Simulation summary

| Crystal | Symmetry | System | Method | Remark | Top optical phonon [cm-1] | experiment |
|---|---|---|---|---|---|---|
| tetragonal ClLi2RbSe | I4mm | - | GGA-PBEsol | without LO-TO splitting | 414 | - |
| orthorhombic Cu5Pd3 | Cmmm | +2.4% strain applied along the [001] axis | r²SCAN | without LO-TO splitting | 242 | - |
| monoclinic dimagnesium tricarbide (Mg2C3) | C2/m | +3% equibiaxial strain in (100), other strain components zero | GGA-PBEsol | without LO-TO splitting | 1676 | - |
| double perovskite La2NaO6Ta | - | +2% strain applied along the [100] axis | GGA-PBEsol | without LO-TO splitting | 722 | - |
| monoclinic CdIn3Mg2Sc6 | C2/m | - | HSE06 | without LO-TO splitting | 284 | - |
| monoclinic O16Sc7Sr4Y | Pm | under 2 GPa pressure | GGA-PBEsol | without LO-TO splitting | 651 | - |
| fluorite-type PtAl2 | Fm-3m | +2.4% uniaxial strain along [111] | MEAM (force field) | without LO-TO splitting | 391 | - |
| tetragonal CuGeP2 | I-42d | - | GGA-PBEsol | without LO-TO splitting | 357 | - |
| tetragonal Bi2Ga4SeSn | I-42m | keeping the Ga4SnSb2Se lattice | LDA | without LO-TO splitting | 232 | - |
| monoclinic FMgS | C2/m | - | r²SCAN | without LO-TO splitting | 535 | - |
| hexagonal Ag5Si | P-62m | - | SevenNet-l3i5 (machine-learned potential) | without LO-TO splitting | 153 | - |
| Sr2NCl | R-3m | - | GGA-PBEsol | without LO-TO splitting | 388 | - |
| wurtzite AlAs | P63mc | +1.2% uniaxial strain along [0001] | GGA-PBEsol | without LO-TO splitting | 353 | unstrained AlAs (zinc blende, F-43m): highest zone-centre phonon 363 cm⁻¹ (Raman) |
| Ir2In2B | Immm | at 1.5 GPa | GGA-PBEsol | without LO-TO splitting | 634 | - |
| tetragonal InRb2Sr | P4/mmm | - | HISS+SOC | without LO-TO splitting | 71 | - |
| TiTaCo2Si2 | Amm2 | -2.4% biaxial strain in the (010) plane | r²SCAN | without LO-TO splitting | 440 | - |
| Na2Be2PAs | P-6m2 | - | PET-OMat-S (machine-learned potential) | without LO-TO splitting | 614 | - |
| calcite CaCO3 | R-3c | at 8 GPa | GGA-PBEsol | without LO-TO splitting | 1477 | CaCO3 (calcite, R-3c): highest zone-centre phonon 1440 cm⁻¹ (powder, film, micro-Raman) |
| Sc2CSb | P63/mmc | - | GGA-PBEsol | without LO-TO splitting | 533 | - |
| hexagonal osmium diboride | - | - | GGA-PBEsol | without LO-TO splitting | 720 | - |
| orthorhombic ordered In0.5Ga0.5P0.5Sb0.5 | Pmm2 | -1.5% strain applied along the [100] axis | GGA-PBEsol | without LO-TO splitting | 311 | - |
| trigonal Bi4S7Sn | P-3m1 | +2.4% strain along the [11-20] axis, no transverse cell relaxation | rVV10 | without LO-TO splitting | 240 | - |
| tetragonal AlNi2Pt | I-4m2 | - | MACE-MPA-0 (machine-learned potential) | without LO-TO splitting | 287 | - |
| SnPbGe3Si3 | Pm | - | LDA | without LO-TO splitting | 368 | - |